First-principles data

Compound & Symmetry & System & experiment & Theory & Volume [Å³/atom] \\
\hline
K2YO6I & No. 225 & +1% (001) biaxial strain & - & MACE-MPA-0 (machine-learned potential) & 14.8 \\
YAg4Zn2 & No. 139 & - & - & DFT-LDA & 17.1 \\
Ta2NiAl3 & No. 194 & - & - & DFT (PBEsol) & 14.4 \\
Mn5Mo & No. 12 & - & - & DFT (PBEsol) & 11.4 \\
tungsten phosphide & No. 187 & - & WP (Pnma): volume 14.39 Å³/atom (diffraction) & PET-OMAD-S (machine-learned potential) & 14.2 \\
TaNi2Si3 & No. 115 & - & - & hybrid DFT (HSE06) & 14.1 \\
Mg2SeTe & I-42d & +1.5% biaxial strain in the (100) plane & - & DFT (PBEsol) & 29.8 \\
Rb3ScAl2Sb3H3 & No. 146 & - & - & PET-OMat-S (machine-learned potential) & 29.3 \\